Computed values

Formula, Space group, System, Functional, Remark, Average volume per atom [A^3/atom], measured
orthorhombic Al4CuW, "Cmme, orthorhombic", -, EAM (force field), doubtful: it relaxed to a cell whose proportions differ from the given one's by over 8%, 17.9, -
rhombohedral SnAu, "R-3m, rhombohedral", -, PBEsol, -, 22.3, SnAu (P63/mmc): volume = 22.35 Å³/atom (diffraction)
wurtzite CdTe, -, -, r2SCAN, -, 35.3, CdTe (F-43m): volume = 34.01 Å³/atom (diffraction)
Ga2Al2P3As, Amm2, -, PBEsol+D3(BJ), -, 20.6, -
trigonal SnPb2S3, "P-3m1, trigonal", -, PBEsol, -, 25.0, -
tetragonal Co6TaTi, "P4/mmm, tetragonal", +1.2% [100] uniaxial strain, EAM (force field), -, 12.5, -
cubic Au2S, "Pn-3m, cubic", pressurized to 1.5 GPa, AM05, -, 23.6, Au2S (Pn-3m) at ambient pressure: volume = 21.09 Å³/atom (diffraction)
rhombohedral AlPt, "R-3m, rhombohedral", -, r2SCAN, -, 14.8, -
hcp Mg, -, -, PBE, -, 22.9, volume = 23.24 Å³/atom (diffraction)
rhombohedral VAuO2, "R-3m, rhombohedral", alternating spin-up and spin-down (0001) planes, PBE+D3(BJ), -, 13.4, -
rhombohedral In2Ni4MnSc, "R-3m, rhombohedral", -, MACE-MPA-0 (machine-learned potential), -, 14.8, -
tetragonal CuO, "P42/mmc, tetragonal", -, LDA, -, 10.3, CuO (C2/c): volume = 10.13 Å³/atom (diffraction)
orthorhombic TiZrSrBaO6, "Pmm2, orthorhombic", -, LDA, -, 13.1, -
TiN, -, -3.6% [111] uniaxial strain, PBE, -, 9.4, unstrained TiN (Fm-3m): volume = 9.51 Å³/atom (diffraction)
tetragonal NbO2, "I41/a, tetragonal", -, MACE-MPA-0 (machine-learned potential), -, 12.2, -
orthorhombic Co2Ru2TiTa, "Imm2, orthorhombic", -1.5% (010) biaxial strain, rev-vdW-DF2, -, 13.6, -
orthorhombic Fe2WB3, "Amm2, orthorhombic", -, SevenNet-l3i5 (machine-learned potential), -, 8.9, -
PbSnHfTiO6, F-43m, -, PBEsol, -, 12.8, -
B1 InN, -, +1.5% (001) biaxial strain, LDA, -, 12.6, unstrained InN (P63mc): volume = 15.39 Å³/atom (diffraction)
orthorhombic ordered Si0.5Sn0.5, "Pmma, orthorhombic", -2.4% (001) biaxial strain, PBEsol, -, 25.9, -
InB4N5, R3m, -, MACE-MPA-0 (machine-learned potential), doubtful: it relaxed to a cell whose proportions differ from the given one's by over 8%, 7.6, -
monoclinic AlInYN3, "C2/m, monoclinic", -, PBEsol, -, 11.7, -
In2GaAlO6, R3, +0.75% uniaxial strain along [0001], MACE-MPA-0 (machine-learned potential), -, 11.2, -
hexagonal MoTiS4, "P-6m2, hexagonal", +1.5% (0001) biaxial strain, PBE+D3(BJ), -, 18.2, -